| Formula | Space group | Case | Theory | Remark | Result | experimental value |
|---|---|---|---|---|---|---|
| monoclinic Mo16AgAu | C2/m | +1.6% uniaxial strain along [100] | r²SCAN+SOC | - | average DOS within approximately ±0.4 eV of the Fermi level 0.813 states/eV per atom | - |
| triclinic C15H10O2 | P-1 | at 2 GPa | rVV10 | doubtful: the cell isn't fully relaxed | average volume per atom 8.4 Å³/atom | C15H10O2 (P-1) at ambient pressure: volume 9.78 Å³/atom (296 K, diffraction) |